Within an estimate of Ce³⁺'s light (PBEsol ΔSCF and a learned potential's force constants), Gd4LuSc3O12 [P-1, #2] (site: Gd1) is found to have an estimated Ce³⁺ Stokes shift of 0.38 eV and an estimated FWHM of each of the two Ce³⁺ emission bands at room temperature of 266 meV. Within an estimate of Ce³⁺'s light (r2SCAN+U ΔSCF and a learned potential's force constants), LaLu(BO3)2 [P-1, #2] is found to have an estimated Ce³⁺ Stokes shift of 0.50 eV and an estimated FWHM of each of the two Ce³⁺ emission bands at room temperature of 277 meV.